Calculated properties

Q: What does HSE03 give for the (311) surface of fcc Ir [Fm-3m] (13.9 Å film)?
A: The calculated band gap is 0.00 eV.
Experimentally, bulk Ir (Fm-3m) has a band gap of 0 eV (a metal, no gap).

Q: What does PBEsol give for monoclinic zirconium tantalum carbide (Zr₅Ta₃C₄) [Cm]?
A: The calculated band gap is 0.00 eV.